Compound & Space group & Case & Theory & Remark & Result & experiment \\
\hline
monoclinic LiNaH4O2BrI & Pm & at 2 GPa & r2SCAN meta-GGA & - & cell parameter a 5.344 Å; lattice parameter b 4.229 Å; unit cell dimension c 6.432 Å; theoretical density 3.117 g/cc; avg. NN distance rNN 1.500 Å; shortest Li nearest-neighbour distance 1.949 Å & - \\
tetragonal GaCd2AgTe4 & I-42m & - & HSE06 hybrid DFT & - & cell parameter a 6.476 Å; unit cell dimension c 12.63 Å; theoretical density 5.724 g/cc; avg. NN distance rNN 2.713 Å; shortest Ag nearest-neighbour distance 2.823 Å; longest Ag bond length in the first coordination shell 2.823 Å & - \\
tetragonal PtSrGe3 & I4mm & +2.4% uniaxial strain along [001] & r2SCAN meta-GGA & - & cell parameter a 4.476 Å; unit cell dimension c 10.35 Å; theoretical density 8.015 g/cc; avg. NN distance rNN 2.668 Å; shortest Pt nearest-neighbour distance 2.497 Å; longest Pt bond length in the first coordination shell 2.514 Å & unstrained PtSrGe3 (BaNiSn3 type, I4mm): a = 4.486, c = 10.136 Å (powder, X-ray Rietveld refinement) \\
orthorhombic Rh5Ti & Cmmm & - & r2SCAN meta-GGA & - & cell parameter a 3.803 Å; lattice parameter b 11.50 Å; unit cell dimension c 3.814 Å; theoretical density 11.20 g/cc; avg. NN distance rNN 2.682 Å; shortest Ti nearest-neighbour distance 2.678 Å & - \\
Hf3ZrCN3 & P4/mmm & - & r2SCAN meta-GGA & - & cell parameter a 3.234 Å; unit cell dimension c 9.148 Å; theoretical density 11.81 g/cc; avg. NN distance rNN 2.248 Å & - \\
trigonal Hf3S2Se2Te2 & P3m1 & - & r2SCAN+rVV10 & - & cell parameter a 3.775 Å; unit cell dimension c 18.99 Å; theoretical density 7.174 g/cc; avg. NN distance rNN 2.660 Å & - \\
rhombohedral InLuSe2 & R3m & -1% biaxial strain in the (0001) plane & HSE06 hybrid DFT & - & cell parameter a 4.011 Å; unit cell dimension c 23.70 Å; theoretical density 6.753 g/cc; avg. NN distance rNN 2.928 Å; shortest In nearest-neighbour distance 3.266 Å; longest In bond length in the first coordination shell 3.332 Å & - \\
orthorhombic BiZnI & Cmcm & +0.8% uniaxial strain along [001] & r2SCAN+D3(BJ) & - & cell parameter a 4.784 Å; lattice parameter b 20.77 Å; unit cell dimension c 4.328 Å; theoretical density 6.199 g/cc; avg. NN distance rNN 2.686 Å; shortest Zn nearest-neighbour distance 2.682 Å & - \\
hexagonal CuCeGe & P63/mmc & - & DFT (PBEsol) & - & cell parameter a 4.200 Å; theoretical density 7.789 g/cc; avg. NN distance rNN 2.649 Å; shortest Ce nearest-neighbour distance 3.098 Å; longest Ce bond length in the first coordination shell 3.098 Å & a = 4.299, c = 7.952 Å (polycrystal, powder X-ray diffraction) \\
orthorhombic ordered Ba0.5Sr0.5Sc2S2Se2 & C222 & at 4 GPa & HSE06 hybrid DFT & - & cell parameter a 6.692 Å; lattice parameter b 10.48 Å; unit cell dimension c 10.41 Å; theoretical density 3.861 g/cc; avg. NN distance rNN 2.546 Å; average of the 4 shortest interatomic distances from the Sc site 2.501 Å & - \\
Sr3SbBr3 & Pm-3m & - & HSE06 hybrid DFT & - & cell parameter a 6.441 Å; theoretical density 3.880 g/cc; avg. NN distance rNN 3.220 Å & - \\
monoclinic gold monosulfide & C2/m & -2.25% biaxial strain in the (100) plane & HSE06+D3 & - & cell parameter a 8.636 Å; lattice parameter b 3.421 Å; unit cell dimension c 6.165 Å; theoretical density 8.544 g/cc; avg. NN distance rNN 2.304 Å; shortest Au nearest-neighbour distance 2.292 Å & - \\
BaHN & Cmcm & - & r2SCAN meta-GGA & - & cell parameter a 5.613 Å; lattice parameter b 6.575 Å; unit cell dimension c 5.922 Å; theoretical density 4.629 g/cc; avg. NN distance rNN 1.538 Å; average nearest-neighbor distance around Ba (CN = 10) 2.916 Å & - \\
orthorhombic In2AlPd9 & Immm & +1.6% biaxial strain in the (001) plane & r2SCAN meta-GGA & - & cell parameter a 4.197 Å; lattice parameter b 7.414 Å; unit cell dimension c 12.09 Å; theoretical density 10.72 g/cc; avg. NN distance rNN 2.687 Å; shortest In nearest-neighbour distance 2.774 Å & - \\
rhombohedral LaLiTe2 & R-3m & - & r2SCAN meta-GGA & - & cell parameter a 4.567 Å; unit cell dimension c 21.33 Å; theoretical density 5.185 g/cc; avg. NN distance rNN 3.158 Å & - \\
tetragonal BaO2 & I4/mmm & - & r2SCAN meta-GGA & - & cell parameter a 3.810 Å; theoretical density 5.648 g/cc; avg. NN distance rNN 1.883 Å; longest Ba bond length in the first coordination shell 2.794 Å & a = 3.815, c = 6.851 Å (tetragonal CaC2 type, 298 K), density = 5.43 g/cm³ (tetragonal) \\
Hf6NiGe2 & P-62m & +0.5% uniaxial strain along [0001] & r2SCAN meta-GGA & - & cell parameter a 7.464 Å; unit cell dimension c 3.537 Å; theoretical density 12.40 g/cc; avg. NN distance rNN 2.733 Å; shortest Hf nearest-neighbour distance 2.569 Å; longest Hf bond length in the first coordination shell 3.537 Å & - \\
monoclinic wolframite-type cupric tungstate & - & +3% biaxial strain in the (010) plane & HSE06 hybrid DFT & not the ground state & cell parameter a 4.874 Å & - \\
tetragonal Pd3W & I4/mmm & at 10 GPa & r2SCAN meta-GGA & - & cell parameter a 3.803 Å; unit cell dimension c 7.876 Å; theoretical density 14.67 g/cc; avg. NN distance rNN 2.689 Å; shortest W nearest-neighbour distance 2.689 Å; longest W bond length in the first coordination shell 2.737 Å & - \\
tetragonal Al2Ir3Ta & P4/mmm & - & r2SCAN meta-GGA & - & cell parameter a 2.914 Å; unit cell dimension c 10.03 Å; theoretical density 15.83 g/cc; avg. NN distance rNN 2.615 Å & - \\
tetragonal Pb2MgS2Se & I4/mmm & - & DFT (PBEsol) & - & cell parameter a 4.095 Å; unit cell dimension c 17.24 Å; theoretical density 6.684 g/cc; avg. NN distance rNN 2.719 Å; shortest Mg nearest-neighbour distance 2.571 Å; longest Mg bond length in the first coordination shell 2.896 Å & - \\
cubic MgSr3N & Pm-3m & - & r2SCAN meta-GGA & - & cell parameter a 5.359 Å; theoretical density 3.249 g/cc; avg. NN distance rNN 2.902 Å & - \\
tetragonal Sn3NiSr & I4mm & - & r2SCAN meta-GGA & - & cell parameter a 4.745 Å; unit cell dimension c 10.90 Å; theoretical density 6.798 g/cc; avg. NN distance rNN 2.712 Å & a = 4.717 Å (X-ray powder diffraction) \\
Ag3SiF7 & Cm & - & DFT (PBEsol) & - & cell parameter a 8.634 Å; lattice parameter b 7.079 Å; unit cell dimension c 5.797 Å; theoretical density 5.328 g/cc; avg. NN distance rNN 1.872 Å; lattice angle β of the conventional cell 121.5 degrees & - \\